Computed values

With PBEsol, we obtain for Ba4RhAsBrCl (P2/m, No. 10) a shear sound speed (polycrystalline) of 1.781 km/s and an elastic Debye temperature θ_D of 181.8 K.

Calculations on Hf2Ge (I4/mcm, No. 140) with optB88-vdW yield a near-Fermi-level density of states (DOS, window half-width ≈ 0.2 eV) of 0.356 states/eV per atom.

Calculations on berndtite (tin disulfide) (P-3m1, No. 164) (at 3 GPa) with N12-SX yield a computed band gap of 2.10 eV. In experiments on SnS2 (P-3m1), the band gap is 2.28 eV (single crystal, p-type, halogen-free vapor transport, 5% excess sulfur).

With r²SCAN, we obtain for Na3H2At (I4/mmm, No. 139) (-2% biaxial strain in the (001) plane) a static dielectric constant ε_0 of 9.8.

With HSE06, we obtain for Mo3N2 (R-3c, No. 167) a near-Fermi-level density of states (DOS, window half-width ≈ 0.2 eV) of 0.436 states/eV per atom.

Calculations on ordered Sr0.5Ca0.5Br (R-3m, No. 166) (+3% uniaxial strain along [1-100]) with HSE06 yield an average volume per atom of 44.5 Å³/atom.

Calculations on PbN3Cl (P21/m) with PBEsol (remark: doubtful) yield a directionally averaged hole effective mass (harmonic mean) of 0.794 m₀.

With PBEsol, we obtain for Hf2Ti3Mn (R-3m) a near-Fermi-level density of states (DOS, window half-width ≈ 0.2 eV) of 1.321 states/eV per atom, a Hill-averaged shear modulus G_H of 44.46 GPa, a Young's modulus (Voigt–Reuss–Hill average) of 120.0 GPa, an elastic tensor component C11 of 198.9 GPa, an elastic tensor component C12 of 95.77 GPa and an elastic tensor component C13 of 97.37 GPa.

With HSE06, we obtain for Cu2CdSnTe4 (I-42m, No. 121) a computed minimum direct band gap of 0.677 eV.

With PET-MAD-S 1.6 (machine-learned potential), we obtain for Al2WMo (P4mm) a Hill-averaged shear modulus G_H of 95.74 GPa, a Young's modulus (Voigt–Reuss–Hill average) of 241.6 GPa, an elastic tensor component C11 of 253.3 GPa, an elastic tensor component C12 of 121.4 GPa, an elastic tensor component C13 of 128.2 GPa and an elastic tensor component C33 of 257.7 GPa.

With LDA, we obtain for YSc2Al3N6 (P3m1, No. 156) a formation energy of -1.76 eV per atom.

Calculations on NaRa2O6Br (Fm-3m, No. 225) with LDA (remark: doubtful) yield a mean clamped-ion dielectric constant of 4.111 and a n_avg (long-wavelength limit, mean over directions) of 2.028.

With r²SCAN, we obtain for YGe3 (Cmcm) (+2% uniaxial strain along [010]) a largest Y–ligand distance in the first coordination shell of 3.303 angstrom and a mean ε_trans of -0.429 %.

With CAM-B3LYP, we obtain for LiLuC2O6 (R-3, No. 148) (+1.6% uniaxial strain along [0001]) a computed minimum direct band gap of 10.49 eV.

With PET-OMat-S (machine-learned potential), we obtain for chalcopyrite beryllium silicon nitride (I-42d, No. 122) (-1.5% biaxial strain in the (100) plane) an average volume per atom of 8.3 Å³/atom. Experimentally, unstrained BeSiN2 (Pna21) has a volume of 8.36 Å³/atom (diffraction).

Calculations on pyrite-type lead dioxide (Pa-3, No. 205) with r2SCAN+rVV10+SOC yield a computed band gap of 0.00 eV. In the lab, PbO2 (β, P42/mnm) shows an optical gap of 1.7 eV.